Calculated properties

Formula  Symmetry  Case  Theory  Remark  Calculated Eg^dir [eV]  experiment
tin(IV) sulfide (SnS2)  Fd-3m  (001) facet, 7.8 Å slab  DFT-HSE06  -  1.937  bulk SnS2 (CdI2 type (C6), P-3m1): smallest direct gap 2.88 eV (direct transition, optical absorption)
BiSbSeTe2  P21/m  2D sheet, 1-layer  PBE+D3(BJ)  -  1.081  -
potassium hexachloropalladate (K2PdCl6)  Fm-3m  -  HSE06@PBE  -  2.364  -
α-GeTe  R3m  (11-20) surface, 8.4 Å film  GLLB-SC  -  1.321  -
MoSTe  P3m1  2D sheet, 1-layer  PBE+D3(BJ)  -  1.508  -
Ga2TeSe  R3m  sheet, 1 layer  HSE06@PBE  -  1.899  GaTe0.5Se0.5 (alloy, monoclinic, C2/m): band gap 1.8 eV (nanostructure, photoluminescence)
Sc2AlN3(10-10) surface  P-3m1  5.4 Å slab  DFT (LDA)  -  1.763  -
SnPtS2Se2  Pm  -  HSE06@PBE  -  1.013  -
Zn2PBr  R3m  2D sheet, 4-layer-thick film  HSEsol  -  0.421  -
3C-SiC  F-43m  (110) surface, 9.2 Å film, hydrogen-capped  HSE06@PBE  -  2.991  bulk SiC (3C, F-43m): smallest direct gap 5.8 eV (X5v-X1c critical point transition, assigned with band calculation, reflectivity)
tetragonal germanium(IV) sulfide(110) surface  I-42d  7.9 Å slab  DFT-r2SCAN  -  2.281  -
Rb5H4Cl  I4/mmm  (001) surface, 6.2 Å film  HSE06@PBE  -  3.657  -
CuPt-ordered GaAs0.5Sb0.5(11-20) surface  -  6.3 Å slab  revPBE  -  0.550  bulk GaAs0.5Sb0.5 (alloy, F-43m): band gap 0.81 eV
ordered Sb2Se1.5Te1.5  C2/m  2D sheet, 2-layer-thick film  HSE06@PBE  -  0.606  -
antimony(III) sulfide (Sb2S3)  R-3m  -  SCAN  -  0.328  Sb2S3 (Pnma): smallest direct gap 1.72 eV (single crystal, direct, optical absorption)
Ga3PAs2(010) surface  Imm2  6.0 Å slab  DFT-HSE06  -  1.573  -
InSbTe3  R3m  sheet, 1 layer  PBEsol+D3(BJ)  -  0.987  -
InGa2Al2Sb5  R3m  (11-20) surface, 4.5 Å film  DFT-PBE  -  1.358  -
ZnBi(001) surface  Pbca  8.3 Å slab  DFT (LDA)  doubtful: the gap is so narrow that the bands may be crossed or inverted  0.212  -
ordered Cd0.2Zn0.8S(11-20) surface  R3m  7.7 Å slab  DFT-r2SCAN  -  2.732  Cd0.2Zn0.8S (alloy, F-43m): band gap 3.25 eV (film, 190 nm, optical absorption)
MgV2O6  C2/m  (010) surface, 3.5 Å film  BLYP  -  2.406  -
Cd3SSe2(110) surface  Cmc21  12.7 Å slab  LAK  -  1.943  -
ordered GaAs0.4Sb0.6(11-20) surface  R3m  4.2 Å slab  DFT-PBE  -  1.429  -
InBP2(11-20) surface  R3m  5.4 Å slab  DFT (LDA)  -  0.444  -
tantalum(V) oxide (Ta2O5)  Pmmn  -  revTPSS  -  2.829  Ta2O5 (Amm2): band gap 4.0 eV (powder, diffuse reflectance)
chalcopyrite CuInSe2  I-42d  (110) surface, 8.3 Å film  HSEsol  -  1.429  bulk CuInSe2 (I-42d): band gap 1.01 eV
Al5P2As3  R3m  (11-20) surface, 8.0 Å film  rSCAN  -  1.760  -
Ga2PAs  P3m1  (11-20) surface, 7.8 Å film  PBE+D3(BJ)  -  1.859  GaP0.5As0.5 (alloy, F-43m): smallest direct gap 2.04 eV (polycrystal, 1e+17 carriers per cm³, 300 K, electroreflectance)
zinc-blende aluminium arsenide(110) surface  -  4.1 Å slab  DFT-PBE  -  2.115  bulk AlAs (zincblende, F-43m): smallest direct gap 3.02 eV (300 K)
AgReO4  I41/a  (001) surface, 5.8 Å film  DFT-r2SCAN  -  2.611  -
wurtzite CdS  P63mc  (11-20) surface, 8.3 Å film  HSE06@PBE  -  2.747  bulk CdS (hexagonal, P63mc): band gap 2.42 eV
orthorhombic LISe(010) surface  -  8.6 Å slab  PBE0@PBE  -  3.415  bulk LiInSe2 (Pna21): band gap 2.8 eV (295 K, optical absorption)